Simulation summary

## ordered AlAs0.5Sb0.5 in R3m, biaxial ε_∥ = +0.75%, (0001) plane
DFT (PBE) results
remark: without LO-TO splitting
highest phonon wavenumber at q = 0 (without LO–TO splitting): 343 cm⁻¹

## MoCo in R-3m, +1.5% biaxial strain in the (0001) plane, other dimensions held
DFT (PBE) results
magnetization M: 0.00 μB/atom

## ZrSn3Se8 in P-3m1, -1.5% uniaxial strain along [1-100]
r²SCAN0 results
calculated VBM–CBM gap: 1.35 eV

## ordered In0.4Al0.6As in C2, biaxial ε_∥ = -1%, (001) plane
PET-MAD-S 1.6 (machine-learned potential) results
average volume per atom: 24.6 Å³ per atom

## ordered NaTa0.5Nb0.5O3 in Amm2, +0.8% uniaxial strain parallel to [010]
DFT (PBE) results
calculated minimum direct energy gap: 2.604 eV

## rock salt GeC in Fm-3m, biaxial ε_∥ = +3%, (001) plane
DFT-LDA results
remark: without LO-TO splitting
highest phonon wavenumber at q = 0 (without LO–TO splitting): 369 cm⁻¹

## Si2N2O in Cmc21, +1% biaxial strain in the (100) plane
DFT (PBEsol) results
lowest optical phonon frequency at Γ (imaginary shown as negative): 163.1 cm⁻¹
orientationally averaged electronic relative permittivity ε_r,∞: 3.385
long-wavelength index of refraction (isotropic average): 1.840
measured: unstrained Si2N2O (sinoite, Cmc21): refractive index 1.74 (at 589 nm, least principal value)

## Pd3AgCuIn in P3m1
MACE-MPA-0 (machine-learned potential) results
enthalpy of formation: -0.28 eV per atom

## AlB2N3 in Cmc21, biaxial ε_∥ = -0.8%, (010) plane
r2SCAN meta-GGA results
average volume per atom: 7.1 Å³ per atom

## Si2GeO6 in C2
rev-vdW-DF2 results
remark: doubtful
harmonic mean of the directional hole effective masses: 3.185 m_e

## ordered Mn2In0.5Al0.5C in P-6m2
r2SCAN meta-GGA results
remark: doubtful: it includes the strain energy of another functional's geometry
enthalpy of formation: -0.13 eV per atom

## Y2PF3 in Cmmm, external pressure of 6 GPa
HSE06@PBE results
calculated VBM–CBM gap: 1.75 eV

## Co3Pd in P-6m2
PET-OMat-S (machine-learned potential) results
Hill shear modulus: 81.98 GPa
modulus of elasticity (Hill average): 213.3 GPa
c11: 302.2 GPa
c12: 135.6 GPa
c13: 103.7 GPa
c33: 318.6 GPa

## cubic perovskite BaPaO3
AM05 results
average DOS within approximately ±0.2 eV of the Fermi level: 0.769 states/eV per atom
DOS spin polarization near E_F: 86.75 %
maximum atom-resolved spin moment: 0.783 μB

## Fe5Cu3 in I4/mmm
MACE-MPA-0 (machine-learned potential) results
enthalpy of formation: 0.14 eV per atom

## Li2Eu2Sn in Fdd2
PBE+U results
calculated band gap on the k-point mesh, which may exceed the true gap (0 if below 0.1 eV): 0.00 eV

## Hf2Ge2PI in P4mm, in the Hf2Si2PI lattice
DFT (PBE) results
Hill shear modulus: 51.46 GPa
modulus of elasticity (Hill average): 123.8 GPa
c11: 214.0 GPa
c12: 68.09 GPa
c13: 38.23 GPa
c33: 55.49 GPa

## Ge5Si6C5 in Cm, external pressure of 12 GPa
DFT-LDA results
average volume per atom: 12.6 Å³ per atom

## ordered Mg0.25Hg0.75Te in Pm
r²SCANh results
calculated VBM–CBM gap: 0.68 eV

## PbSnSbCl in R3m, +2% equibiaxial strain in (0001), other strain components zero
DFT (PBEsol) results
energy difference ΔE with respect to the unstrained lattice: 6.661 meV per atom
mean biaxial stress (tension positive): 1.769 GPa

## ordered Zr0.25Ti0.75N in I4/mmm
DFT-LDA results
remark: doubtful: it includes the strain energy of another functional's geometry
ΔE relative to the P4/mmm configuration: 5.504 meV per atom

## Ti5C2N3 in R-3m, biaxial ε_∥ = +2%, (0001) plane
MACE-MPA-0 (machine-learned potential) results
average volume per atom: 10.1 Å³ per atom

## YLaAl2O6 in P21/c
DFT (PBEsol) results
harmonic mean of the directional hole effective masses: 1.520 m_e

## ordered W0.5Mo0.5Te2, 2D form, in-plane ε_xx = ε_yy = -0.8%
DFT (PBE) results
ionization potential: 4.76 eV

## 15R-SiC in R3m, +1.5% shear strain between [0001] and [11-20]
DFT (PBEsol) results
remark: doubtful
m_e*: 0.35 m_e
measured: unstrained SiC (15R, R3m): electron mass 1 m_e

## VNbN2 in P3m1, external pressure of 1.5 GPa
r2SCAN meta-GGA results
average DOS within approximately ±0.2 eV of the Fermi level: 0.480 states/eV per atom
mean carrier speed at the Fermi energy: 2.813 10⁵ m/s

## MnFe5 in P-3m1, -1.5% biaxial strain in the (0001) plane
DFT-LDA results
magnetization M: 1.76 μB/atom

## FePtB2 in Imma
PET-OMat-S (machine-learned potential) results
average volume per atom: 9.5 Å³ per atom

## Cu3Au-type HfRh3
PET-OMat-S (machine-learned potential) results
longitudinal sound velocity v_l (polycrystalline): 5.220 km s⁻¹
polycrystalline transverse sound velocity: 2.843 km s⁻¹
Debye temperature derived from elastic moduli: 380.5 K
measured: Debye temperature 400 K (Cu3Au type, calorimetric, annealed 3 h at 1700 °C, low-temperature specific heat)

## PbTa4C4Sn in P3m1
LAK results
remark: doubtful: it includes the strain energy of another functional's geometry
enthalpy of formation: 0.11 eV per atom

## ordered Mo0.5W0.5S2 in P-6m2
PBE+D3(BJ) results
calculated VBM–CBM gap: 0.81 eV
measured: Mo0.5W0.5S2 (alloy, P63/mmc): band gap 1.4 eV (photoluminescence at ambient conditions)

## FeSi-type RuSi in P213
r2SCAN meta-GGA results
remark: doubtful: the gap is so narrow that the bands may be inverted
harmonic mean of the directional hole effective masses: 1.263 m_e